Calculated properties

crystal, space group, system, method, remark, result, observed
Ca2V2O7, C2/m, -, G0W0+BSE, -, binding energy of the lowest direct exciton 2.259 eV; energy of the lowest bright exciton 3.939 eV; refractive index at 589 nm with excitons 1.882, -
Ca3Sn2PbTe6, C2/m, +0.5% biaxial strain in the (001) plane, HSE06 hybrid DFT, -, lowest optical phonon at the zone centre (negative if imaginary) -40.42 cm⁻¹, -
TaNbCo6Al4, I4/mmm, -, PET-OMat-S (machine-learned potential), -, transverse speed of sound in a polycrystal 3.422 km/s; elastic Debye temperature 489.9 K, -
AgCu2AuSn2, I4mm, -, r2SCAN+SOC, doubtful: it includes the strain energy of another functional's geometry, energy of formation 0.02 eV per atom, -
Sc2Pt3Zn, P-3m1, -, HSE06 hybrid DFT, -, density of states within about 0.2 eV of the Fermi level 0.473 states/eV per atom, -
FeNi4, I4/m, -, PBEsol+SOC, -, net moment 1.02 μB per atom, "Fe0.2Ni0.8 (alloy, Fm-3m): saturation moment per atom 1.03 μB (magnetisation)"
Ti6ZnSn, Pm-3, in the Ti6ZnGa lattice, r2SCAN meta-GGA, -, density of states within about 0.2 eV of the Fermi level 1.063 states/eV per atom, -
ZnCd2C3N6, C2/m, at 16 GPa, HSE06 hybrid DFT, without LO-TO splitting, top optical phonon 2172 cm⁻¹, -
FrCs3Br4, Cmmm, "biaxial ε∥ = -1.5%, (010) plane", r2SCAN+D3(BJ)-ATM, -, "energy relative to the unstrained cell 2.535 meV/atom; mean in-plane stress, positive in tension -0.582 GPa", -
PdS, P42/mmc, -, DFT-LDA, -, volume 17.9 Å³ per atom, PdS (P42/m): volume 17.07 Å³/atom (diffraction)
hcp Ir, P63/mmc, +2.4% biaxial strain in the (11-20) plane, r2SCAN meta-GGA, -, lowest optical phonon at the zone centre (negative if imaginary) 108.5 cm⁻¹, -
Cd4SO3, P-43m, -, r2SCAN meta-GGA, -, energy of formation -1.03 eV per atom, -
ordered LaIn0.75Ga0.25, R-3m, -, DFT (PBEsol), -, density of states within about 0.2 eV of the Fermi level 0.609 states/eV per atom; shear modulus (Hill average) 22.60 GPa; Young's modulus (Hill average) 59.65 GPa; elastic constant C11 97.03 GPa; elastic constant C12 42.35 GPa; elastic constant C13 26.15 GPa, -
BaCa2FeO5, Immm, -, r2SCAN meta-GGA, -, net moment 0.44 μB per atom, -
Ag2Zn, I4/mmm, "(100) biaxial strain, ε∥ = +2.4%, ε⊥ = 0", MACE-MPA-0 (machine-learned potential), without LO-TO splitting, top optical phonon 132 cm⁻¹, -
AlGa2N3, Imm2, -, DFT (PBEsol), without LO-TO splitting, top optical phonon 700 cm⁻¹, -
Pd2AuZn3, P4/mmm, "biaxial ε∥ = +0.5%, (001) plane", HSE06 hybrid DFT, -, theoretical band gap 0.00 eV, -
ordered Ge0.25Si0.75, P-6m2, in the SnSi3 lattice, r2SCAN meta-GGA, -, mean distance to the nearest neighbour 2.469 Å; mean distance from the Ge site to its 4 nearest neighbours 2.494 Å, -
TiIrPtCo, Pmmm, -, HSE06 hybrid DFT, -, energy of formation -0.60 eV per atom, -
HfSiC2, P63mc, -, DFT (PBEsol), -, mean electron mass 0.31 electron masses, -
SeO2, C2/c, -, HSE06+D3(BJ), doubtful: it relaxed to a cell whose proportions differ from the given one's by over 8%, lowest optical phonon at the zone centre (negative if imaginary) 122.8 cm⁻¹, -
SnGeSi4, P3m1, -, DFT (PBEsol), -, lowest optical phonon at the zone centre (negative if imaginary) 56.53 cm⁻¹; mean lattice thermal conductivity at 300 K 39.43 W/(m K); lattice thermal conductivity across the c axis at 300 K 44.83 W/(m K); lattice thermal conductivity along the c axis at 300 K 28.64 W/(m K); mean lattice thermal conductivity at 300 K with a single isotope of each element 45.50 W/(m K), -
H4SnN2F2, C2/m, -, rVV10, -, theoretical band gap 2.76 eV, -
SnGeSTe, Pmn21, -, r2SCAN+rVV10, -, volume 26.7 Å³ per atom, -